According to MACE-MPA-0 (machine-learned potential), Ta2RuNiSn2 (space group I-42d, #122) has a lowest optical phonon at the zone centre (negative if imaginary) of 77.63 cm⁻¹. At the DFT-HSE06 level, Rh3PtGa2 (space group P-3m1, #164) shows an energy of formation of -0.64 eV/atom. At the SCAN level, KVBr6 (space group F-43m, #216) (remark: doubtful: it includes the strain energy of another functional's geometry) shows an energy of formation of -1.18 eV/atom. According to DFT-HSE06, TiC (space group I4/mmm) has a volume of 10.0 Å³/atom. When TiC (Fm-3m) is measured, the volume is 10.13 Å³/atom (diffraction). According to DFT-PBEsol, BaAu2SiSe4 (space group I222, #23) has a calculated smallest direct gap of 0.612 eV. At the DFT-HSE06 level, Pb4F4I3Br (space group I4mm) shows a calculated band gap of 2.79 eV. According to PET-OMat-S (machine-learned potential), Al6GaP3As4 (space group R3m) has an elastic constant C44 of 37.23 GPa, a Poisson's ratio (Hill average) of 0.254, a Vickers hardness (empirical estimate) of 6.400 GPa, a longitudinal speed of sound in a polycrystal of 6.229 km/s, a transverse speed of sound in a polycrystal of 3.578 km/s and an elastic Debye temperature of 419.9 K. According to DFT-PBEsol, YScCdAg (space group F-43m, #216) (remark: without LO-TO splitting) has a top optical phonon of 169 cm-1.